[MN12-SX] SrAg2PbCl6 (R-3), +0.75% uniaxial strain along [1-100]: computed smallest valence-to-conduction band gap at the same k-point = 4.762 eV
[HSE06] barium hexafluoropalladate (Fm-3m): computed smallest valence-to-conduction band gap at the same k-point = 4.543 eV
[rVV10] Zn2F3I (Cm): computed smallest valence-to-conduction band gap at the same k-point = 2.497 eV
[M06-SX] CuTaO3 (C2/m): computed smallest valence-to-conduction band gap at the same k-point = 3.519 eV [experimental value: CuTaO3 (R-3c): band gap 2.23 eV (powder, diffuse reflectance)]
[HSEsol] PbGe4S2Se3 (R3m): computed smallest valence-to-conduction band gap at the same k-point = 0.586 eV
[HSE06] Cs2AgAuTe2 (P-6m2), +1% [0001] uniaxial strain: computed smallest valence-to-conduction band gap at the same k-point = 0.283 eV, strain energy Es = 0.357 meV per atom, tension-positive uniaxial stress = 0.306 GPa
[HSE06] Sc2PbTiO6 (R3), +2.4% (0001) biaxial strain: computed smallest valence-to-conduction band gap at the same k-point = 3.920 eV
[HSE06] chalcopyrite copper gallium telluride, +1.5% [110] uniaxial strain: computed smallest valence-to-conduction band gap at the same k-point = 1.284 eV, strain energy Es = 1.344 meV per atom, tension-positive uniaxial stress = 1.033 GPa [experimental value: unstrained CuGaTe2 (chalcopyrite, I-42d): band gap 1.24 eV (direct)]